Calculations on Al1 Cd1 [R-3m, no. 166] (lattice fixed to that of MgAl) with DFT (PBE) yield an average DOS within approximately ±0.2 eV of the Fermi level of 0.341 states/eV per atom and a mean magnitude of the group velocity on the Fermi surface of 14.25 10⁵ m/s. Calculations on cubic RbMnF3 with DFT-LDA yield a formation energy of -2.58 eV/atom. With MACE-MPA-0 (machine-learned potential), we obtain for La4 O3 P2 [P-6m2, no. 187] (remark: without LO-TO splitting) a highest-frequency Γ mode without LO–TO splitting of 446 cm⁻¹. With DFT-LDA, we obtain for Al2GaP2As [P3m1] (+3% biaxial strain in the (10-10) plane) a computed min. direct gap of 0.969 eV. With DFT (PBEsol), we obtain for HfVO4 [Cmmm] (+2.25% uniaxial strain along [001]) a longest V bond length in the first coordination shell of 1.983 Å and a mean transverse normal strain of -0.825 %. With PBE+U, we obtain for F6 K1 V1 Zn1 [Imma, no. 74] a highest spin magnetic moment among all atomic sites of 1.900 μ_B. With SevenNet-0 (machine-learned potential), we obtain for Sn3 Th1 [Pm-3m, no. 221] (lattice fixed to that of ThRh3) a lowest zone-center optical phonon frequency (negative if imaginary) of 154.5 cm⁻¹. Calculations on Cd1 Cu1 O4 Sn2 [Pm, no. 6] with DFT-LDA yield a volume of 16.2 Å³ per atom. With r2SCAN meta-GGA, we obtain for Cr1 O7 Si2 Y1 [Cmme, no. 67] a magnetic moment of 0.27 Bohr magnetons per atom. Calculations on AlGaN2 [P3m1] (-1% uniaxial strain along [1-100]) with DFT (PBE) yield a unit cell dimension a of 3.151 Å, a lattice constant c of 5.151 Å, a density of 4.645 g/cm3, a mean nearest-neighbour (NN) spacing of 1.918 Å, a shortest N nearest-neighbour distance of 1.908 Å and a longest N bond length in the first coordination shell of 1.982 Å. With DFT (PBE), we obtain for MgF2 [Pa-3] an electron effective mass m* of 0.50 m_0. With HSE06 hybrid DFT, we obtain for Al2 Ca1 O6 Ti1 [R32, no. 155] a computed E_gap of 3.46 eV. Calculations on Mo2As2O [R-3m] (+1.5% uniaxial strain along [0001]) with PET-MAD-S 1.6 (machine-learned potential) yield a volume of 20.2 Å³ per atom. Calculations on Ge2 Si2 Ti3 V1 [Pmmm, no. 47] (P = 4 GPa) with r2SCAN meta-GGA yield a computed E_gap of 0.00 eV. With PET-MAD-S 1.6 (machine-learned potential), we obtain for HfZr2WBr12 [R-3m] a lowest zone-center optical phonon frequency (negative if imaginary) of -44.85 cm⁻¹. Calculations on Co1 Fe1 Ni6 [P4/mmm, no. 123] with PW91 yield a magnetic moment of 1.07 Bohr magnetons per atom. With DFT (PBE), we obtain for ordered Sn0.25Ge0.25Si0.5O2 [P1, no. 1] (ε_biax = +0.5% in the (001) plane) a longest Sn bond length in the first coordination shell of 1.976 Å and a strain component in the direction normal to (001) of -0.136 %. With GFN1-xTB (tight binding), we obtain for C3 N3 Nb1 Ti5 [Cm, no. 8] (-0.8% axial strain in the [100] direction) an elastic strain energy of 0.570 meV atom⁻¹ and a longitudinal stress in uniaxial tension (+) or compression (−) of -2.643 GPa. With r2SCAN meta-GGA, we obtain for Si2GeN4 [P1] (+1% uniaxial strain along [010]) a static dielectric constant ε0 of 8.1. With DFT-LDA, we obtain for delafossite CuInO2 [R-3m] (+1% biaxial strain in the (10-10) plane) a lowest zone-center optical phonon frequency (negative if imaginary) of 118.6 cm⁻¹. Calculations on ReO3 [P6322] with RPBE yield a computed E_gap of 0.00 eV. Experimentally, ReO3 (Pm-3m) has a band gap of 0 eV (a metal, no gap). With DFT (PBEsol), we obtain for a sheet of TaAsCl (+1.6% uniaxial strain along a shortest lattice vector) (remark: doubtful: the cells may differ in a second way, such as a distortion that only some of them made, so their differences needn't come from the stated change) an average DOS within approximately ±0.2 eV of the Fermi level of 0.422 states/eV per atom, an elastic strain energy of -4.736 meV atom⁻¹ and an in-plane uniaxial stress (+ tensile, − compressive) of -1.869 N/m. Calculations on Co6 Ga2 Ge1 Mn3 [P-3m1, no. 164] (-3% axial strain in the [11-20] direction) with MACE-MPA-0 (machine-learned potential) yield a volume of 11.7 Å³ per atom. With WC, we obtain for Al4 Ba1 [I4/mmm, no. 139] (P = 4 GPa) an average DOS within approximately ±0.2 eV of the Fermi level of 0.263 states/eV per atom.